DFT results

r2SCAN gives EuO4Ta (space group C2/c, #15) a DOS within ~0.4 eV of E_F of 0.173 states/eV per atom, a spin polarisation near the Fermi level of 98.78 % and a largest atomic spin magnetic moment of 6.016 μ_B.
LDA gives neutral antisite magnesium on the gallium sublattice (Mg_Ga) in GaMgNiRu (space group F-43m, #216) (32-atom host supercell, chemical potentials taken from the elemental phases) (remark: doubtful: it includes the strain energy of another functional's geometry) a ΔE_f of 1.06 eV.
r2SCAN gives CaCdOS (space group Pmm2, #25) an electron effective mass of 0.17 m₀.
r2SCAN gives a strontium dopant on an indium site (Sr_In) in blue gold (AuIn2) (on 1 of 16 sublattice sites) a unit-cell edge length a of 6.641 Å, a mean dopant–neighbour distance over the 4 closest atoms of 2.990 Å and a lattice volume change on a per-atom basis of 3.100 %.
r2SCAN predicts that the CaGa2Pt2Sc (11-20) surface (space group P-3m1, #164) (slab thickness = 4.4 Å) has an average nearest-neighbour interatomic distance of 2.644 Å, a slab thickness between the outermost nuclei of 2.885 Å and a shortest interatomic contact of 2.574 Å.
r²SCAN+D3(BJ)-ATM gives a nanosheet of NbS6Sn2 an electron work function of 6.12 eV.
HSE06 predicts that the BaIn5Rh2 (0 1 0) surface (space group Immm, #71) (slab thickness = 11.7 Å) has a DOS within ~0.2 eV of E_F of 0.484 states/eV per atom.
HSE06 gives neutral antisite lithium on the titanium sublattice (Li_Ti) in Li2O3Ti (space group C2/c, #15) (36 atoms/cell) a calculated maximum gap around the Fermi energy of 2.110 eV, a calculated energy gap between occupied and unoccupied states of 1.186 eV, a net spin magnetization integrated over the cell of 3 μ_B and a largest atomic spin magnetic moment of 0.613 μ_B.
mBEEF predicts that a magnesium dopant on a niobium site (Mg_Nb) in LiNbO2 (space group P6_3/mmc, #194) (on 1 of 8 sublattice sites) (remark: doubtful: the moment doesn't fit the electron count, so bands are partly filled on this k-mesh) has a net spin magnetization integrated over the cell of 1.373 μ_B and a largest atomic spin magnetic moment of 0.298 μ_B.
PBEsol+DMFT predicts that a sulfur dopant on an oxygen site (S_O) (4-fold site) in Ni3O8 (space group R-3, #148) (on 1 of 24 sublattice sites) (remark: not the ground state) has a largest long-lived d-shell local moment in the paramagnetic state of 1.648 μ_B and a largest instantaneous d-shell magnetic moment of 1.784 μ_B.
HISS gives a neutral interstitial oxygen atom (O_i) in Rh3Ta4 (space group P6/mmm, #191) (28 atoms/cell) (remark: doubtful: the average over energy may be far from the value at the Fermi level itself, and can even change the other way) a DOS within ~0.4 eV of E_F of 0.465 states/eV per atom.
HSE06 predicts that an antimony dopant on a palladium site (Sb_Pd) in cubic PdSe2 (on 1 of 8 sublattice sites) has a ΔE_sub of 1.31 eV.
PET-OMat-S (machine-learned potential) gives Cl5Cs2Ni (space group I4mm, #107) an average volume per atom of 34.8 A^3/atom.
Measurements on InPd2 (Pnma) find a formation enthalpy of -181.2 kJ/mol (powder, 320 K, liquid-tin solution calorimetry). r²SCAN+rVV10 predicts that InPd2 (space group Pnma, #62) (remark: doubtful: it includes the strain energy of another functional's geometry) has a formation enthalpy of -0.58 eV per atom.
PBEsol gives Co5Fe3 (space group P3m1, #156) a magnetic moment per atom of 1.09 Bohr magnetons per atom.
HSE06 gives a neutral O interstitial in MgPt5Ag2 (space group C2/m) (32-atom cell) a DOS within ~0.4 eV of E_F of 0.466 states/eV per atom.
PBEsol gives NiPd4Pt4 (space group I4/mmm, #139) a compression modulus of 239 GPa.
r2SCAN gives the CdHg2SeTe2 (1 0 0) surface (space group Imm2, #44) (slab thickness = 11.3 Å) an average nearest-neighbour interatomic distance of 2.722 Å, a slab thickness between the outermost nuclei of 9.730 Å and a shortest interatomic contact of 2.593 Å.
PBEsol gives neutral antisite arsenic on the bismuth sublattice (As_Bi) in AsBi2Ti6 (space group P31m, #157) (27-atom host supercell, chemical potentials taken from the elemental phases) a ΔE_f of -1.57 eV.
HSE06 predicts that an aluminum dopant on a vanadium site (Al_V) in CaO5V2 (space group Pmmn, #59) (on 1 of 8 sublattice sites) has a ΔE_sub of 0.55 eV.
PET-OMat-S (machine-learned potential) gives Hf5VRu4 (space group P4/mmm) (remark: not the ground state) a frequency of the lowest Γ-point optical mode (negative values denote imaginary frequencies) of 45.19 cm⁻¹.
r2SCAN gives neutral antisite aluminum on the indium sublattice (Al_In) (next to 2 N and 2 P) in Al2In2N3P (space group Pm, #6) (-2.4% biaxial strain in the (001) plane of the ordered structure, 32-atom supercell, referenced to the pure elements) (remark: doubtful: it includes the strain energy of another functional's geometry) a ΔE_f of -3.34 eV.
PBEsol predicts that a scandium dopant on a lanthanum site (Sc_La) (3-fold site) in B2CLa (space group R-3m, #166) (on 1 of 6 sublattice sites) has a DOS within ~0.4 eV of E_F of 0.284 states/eV per atom.
HSE03 gives a lanthanum dopant on a barium site (La_Ba) in BaGa6Ir (space group P4/mmm, #123) (on 1 of 4 sublattice sites) a DOS within ~0.4 eV of E_F of 0.320 states/eV per atom.
HSE06 gives the (101) surface of Ba3Lu2O6 (space group I4/mmm) (12.6 Å film) a calculated lowest direct band-gap energy E_dir of 3.905 eV.
PBEsol gives an antimony dopant on a selenium site (Sb_Se) in ordered ZnS0.75Se0.25 (space group P6_3mc, #186) (on 1 of 6 sublattice sites) a ΔE_sub of 2.54 eV.
r²SCAN+rVV10 predicts that a cobalt dopant on a palladium site (Co_Pd) in AgPdSc (space group I4mm, #107) (on 1 of 9 sublattice sites) (remark: doubtful: it includes the strain energy of another functional's geometry) has a ΔE_sub of 1.57 eV.
B3LYP predicts that a neutral Zr interstitial in Zr2Sn2S7Se (space group Pm) (24-atom cell) has a calculated maximum gap around the Fermi energy of 0.474 eV and a calculated energy gap between occupied and unoccupied states of 0.099 eV.
PBEsol predicts that a tungsten dopant on a niobium site (W_Nb) (site 3 of 3) in N3Nb4Ti2 (space group Cm, #8) (on 1 of 12 sublattice sites) has a ΔE_sub of 0.82 eV.
HSE06+D3(BJ) gives Mo2S2SeTe5W2 (space group Cm, #8) (remark: doubtful: it includes the strain energy of another functional's geometry) a formation enthalpy of -0.43 eV per atom.
HSE06 gives Co2PtNi3 (space group Amm2) a DOS within ~0.2 eV of E_F of 0.338 states/eV per atom, a spin polarisation near the Fermi level of -35.02 % and a largest atomic spin magnetic moment of 2.168 μ_B.
BLYP gives a silicon dopant on a carbon site (Si_C) (next to 1 Al) in Al3C4Y5 (space group P4/mbm, #127) (on 1 of 16 sublattice sites) a DOS within ~0.4 eV of E_F of 0.345 states/eV per atom.